Calculated properties

r2SCAN meta-GGA gives Pb4SnSSe4 [I4/m, tetragonal] a volume per atom of 29 Å^3/atom.
r2SCAN meta-GGA gives ScMnSi [P4/nmm, tetragonal] a volume per atom of 16 Å^3/atom.
PET-OMAD-S (machine-learned potential) predicts that Nb5IrRh4 [P4/mmm] has a volume per atom of 15 Å^3/atom.
Experimentally, WO2 (P21/c) has a volume of 11.09 Å³/atom (diffraction). PET-OMAD-S (machine-learned potential) predicts that WO2 [Fm-3m, cubic] has a volume per atom of 10 Å^3/atom.
r2SCAN meta-GGA gives SnPbTi2O6 [I4mm, tetragonal] a volume per atom of 13 Å^3/atom.
DFT (PBEsol) gives Zn2Hg3SeTe4 [C2, monoclinic] a volume per atom of 31 Å^3/atom.
SG4 predicts that Ba4GeTeI2 [P2/m, monoclinic] has a volume per atom of 42 Å^3/atom.
DFT (PBEsol) predicts that Pb4O2SBr2 [C2/m] has a volume per atom of 25 Å^3/atom.
SOGGA predicts that Rb2TiBrCl5 [I4mm, tetragonal] has a volume per atom of 28 Å^3/atom.
MACE-MPA-0 (machine-learned potential) gives inverse Heusler Mn2CoGe [F-43m] a volume per atom of 12 Å^3/atom.
DFT (PBEsol) predicts that CaAg2Al2 [P4/nmm] has a volume per atom of 20 Å^3/atom.
DFT (PBEsol) predicts that Y3Ag2Ga [C2/m] has a volume per atom of 23 Å^3/atom.
MS1 gives AgBSe2 [I-42d, tetragonal] a volume per atom of 19 Å^3/atom.
r2SCAN meta-GGA predicts that Sc6AsSe5 [C2/m, monoclinic] has a volume per atom of 21 Å^3/atom.
Stillinger-Weber (force field) predicts that Cd3SSeTe [Imm2] has a volume per atom of 29 Å^3/atom.
In the lab, LaScO3 (Pnma) shows a volume of 13.31 Å³/atom (diffraction). DFT-LDA gives LaScO3 [R-3, rhombohedral] a volume per atom of 14 Å^3/atom.